First-principles data

crystal  symmetry  system  method  remark  result  lab value
Ni3Ti-type HfPd3  -  -  DFT (r2SCAN)  -  atomic volume 16 Å3/atom  volume 15.57 Å³/atom (diffraction)
thulium iron boride (TmFe4B)  P6/mmm, #191  (10-10) face, Tm2Fe2-terminated, with FeB beneath and, on the other side, FeB-terminated, with 4 Fe beneath  DFT (r2SCAN)  -  mean surface energy γ 2.24 J m-2; average of the principal surface stresses (mean of both faces, tension positive) 1.3 N/m  -
calcium yttrium sulfide (CaY2S4)  Pnma, #62  S vacancy defect (Vac_S), 4c site (0.03, 0.25, 0.88), most favorable growth conditions for this defect  r2SCAN with HSE06 band edges  further charges may be stable  formation energy (E_F = E_g/2) 0.22 eV  -
BaBiSbO6  P-31c  interstitial H  hybrid DFT (HSE06)  further charges may be stable  transition level ε(+/0) measured from the VBM 2.73 eV; transition level ε(+/0) measured down from the CBM 0.62 eV; transition level ε(0/-) measured from the VBM 2.87 eV; transition level ε(0/-) measured down from the CBM 0.49 eV  -